{"compound": "CoHgPb4", "space_group": "I422, no. 97", "method": "PBEsol", "average volume per atom [Å³/atom]": 24.4}
{"compound": "SnWTe4", "space_group": "P-6m2, no. 187", "system": "+3% biaxial strain in the (0001) plane", "method": "rev-vdW-DF2", "average volume per atom [Å³/atom]": 29.7}
{"compound": "SnGe2S2O4", "space_group": "P1", "method": "SevenNet-l3i5 (machine-learned potential)", "average volume per atom [Å³/atom]": 18.9}
{"compound": "VCoSi", "space_group": "Pnma, no. 62", "system": "-1.5% biaxial strain in the (001) plane", "experimental value": "unstrained VCoSi (Pnma): volume = 12.23 Å³/atom (293 K, diffraction)", "method": "PET-OMAD-S (machine-learned potential)", "average volume per atom [Å³/atom]": 11.4}
{"compound": "Sc5AlN6", "space_group": "C2/m, no. 12", "system": "-0.8% biaxial strain in the (001) plane", "method": "PBE", "average volume per atom [Å³/atom]": 10.9}
{"compound": "Mg3Sb2", "space_group": "P-3m1", "experimental value": "volume = 26.18 Å³/atom (diffraction)", "method": "PBEsol", "average volume per atom [Å³/atom]": 25.8}
{"compound": "Sn2GeTe3", "space_group": "P-3m1", "system": "+2.4% uniaxial strain along [1-100]", "method": "r2SCAN+SOC", "average volume per atom [Å³/atom]": 30.6}
{"compound": "Ru3Ni5Ge2Si2", "space_group": "P3m1", "system": "+1.6% biaxial strain in the (0001) plane", "method": "MACE-MPA-0 (machine-learned potential)", "average volume per atom [Å³/atom]": 12.4}
{"compound": "MoFeAl6", "space_group": "C2/m, no. 12", "system": "-2.4% biaxial strain in the (100) plane", "method": "LDA", "average volume per atom [Å³/atom]": 13.2}
{"compound": "corundum-type Ga2O3", "experimental value": "Ga2O3 (C2/m): volume = 10.44 Å³/atom (273 K, diffraction)", "method": "PET-MAD-S 1.6 (machine-learned potential)", "average volume per atom [Å³/atom]": 9.7}
{"compound": "Al3Ni2", "space_group": "P4/mmm, no. 123", "method": "SevenNet-0 (machine-learned potential)", "average volume per atom [Å³/atom]": 12.9}
{"compound": "Cs3RbClI3", "space_group": "R-3m, no. 166", "system": "-1% biaxial strain in the (10-10) plane", "method": "PBEsol", "average volume per atom [Å³/atom]": 41.8}
{"compound": "In5Bi3", "space_group": "I4/mcm", "system": "-1% uniaxial strain along [110]", "method": "LDA", "average volume per atom [Å³/atom]": 26.9}
{"compound": "HfZrN2", "space_group": "P3m1, no. 156", "method": "PBE", "average volume per atom [Å³/atom]": 11.9}
{"compound": "β-Cu2P2O7", "space_group": "C2/m", "experimental value": "volume = 10.91 Å³/atom (diffraction)", "method": "vdW-DF", "average volume per atom [Å³/atom]": 11.8}
{"compound": "diamond-cubic Ge", "experimental value": "volume = 22.64 Å³/atom (298 K, diffraction)", "method": "PBEsol", "average volume per atom [Å³/atom]": 22.9}